DFT-HSE06 predicts that Y4Au3Zn (P4/mmm) has a formation enthalpy of -0.79 eV atom⁻¹. DFT-r2SCAN predicts that Ga3 Ge1 (Fm-3m, #225) has a formation enthalpy of 0.26 eV atom⁻¹. DFT (LDA) gives Cs1 Rb1 Te1 (P4_2/mmc, #131) (remark: doubtful: it includes the strain energy of another functional's geometry) a formation enthalpy of -1.01 eV atom⁻¹. PET-MAD-S 1.6 (machine-learned potential) predicts that C1 Hf1 S1 W1 (P-6m2, #187) has a formation enthalpy of -0.78 eV atom⁻¹. TPSS gives Ca1 N1 Pd1 Si1 (P4/nmm, #129) a formation enthalpy of -0.98 eV atom⁻¹. DFT-r2SCAN predicts that Sr2Cu2GeSi (P4mm) has a formation enthalpy of -0.39 eV atom⁻¹. DFT-r2SCAN predicts that Cs2 Mg2 S4 Sr1 (C2/m, #12) has a formation enthalpy of -1.78 eV atom⁻¹. PET-OMat-S (machine-learned potential) predicts that Sr3CuAg2As3 (R32) has a formation enthalpy of -0.76 eV atom⁻¹. SG4 predicts that Al3 In1 P2 Sb2 (C2, #5) has a formation enthalpy of -0.19 eV atom⁻¹. SOGGA gives Zr4Ta4AgAu3 (I4mm) a formation enthalpy of -0.27 eV atom⁻¹. PBEsol+SOC gives Hf3 Nb2 Sc1 (P-62m, #189) (remark: doubtful: it includes the strain energy of another functional's geometry) a formation enthalpy of 0.13 eV atom⁻¹. MS2 gives MoCoAl2 (P4/mmm) (remark: not the ground state; doubtful) a formation enthalpy of -0.19 eV atom⁻¹. vdW-DF-C09 gives Au2 S2 Si1 Te2 Zn1 (C2, #5) a formation enthalpy of -0.13 eV atom⁻¹. DFT-r2SCAN gives S1 Sb1 Sc2 (R3m, #160) a formation enthalpy of -1.43 eV atom⁻¹. SevenNet-l3i5 (machine-learned potential) predicts that Ag2 Ba1 Ga1 (R-3m, #166) has a formation enthalpy of -0.29 eV atom⁻¹. r²SCAN+SOC predicts that Pt1 Ti2 V1 (P4/mmm, #123) has a formation enthalpy of -0.57 eV atom⁻¹. WC gives alpha′-Ga2S3 (Cc, #9) a formation enthalpy of -0.67 eV atom⁻¹. In the lab, it shows a formation enthalpy of -516 kJ/mol (298 K, thermochemical tables). WC predicts that Cl1 S2 Sc1 Sr1 (C2/m, #12) (remark: doubtful: it includes the strain energy of another functional's geometry) has a formation enthalpy of -2.03 eV atom⁻¹. DFT-PBEsol predicts that SrPt4In (F-43m) has a formation enthalpy of -0.61 eV atom⁻¹. DFT-PBEsol predicts that Ag1 Au1 Cl6 Sn1 Sr1 (R3, #146) has a formation enthalpy of -1.12 eV atom⁻¹. SG4 predicts that As1 Ga1 In2 Sb2 (P3m1, #156) has a formation enthalpy of -0.06 eV atom⁻¹. RPA@r²SCAN gives MgNbCuNi (F-43m) a formation enthalpy of -0.04 eV atom⁻¹. DFT (LDA) gives As1 Ca1 Pd1 (P-6m2, #187) (remark: doubtful: it includes the strain energy of another functional's geometry) a formation enthalpy of -0.99 eV atom⁻¹. DFT-PBEsol gives Cd1 S4 Sr3 (Pm-3m, #221) a formation enthalpy of -1.74 eV atom⁻¹.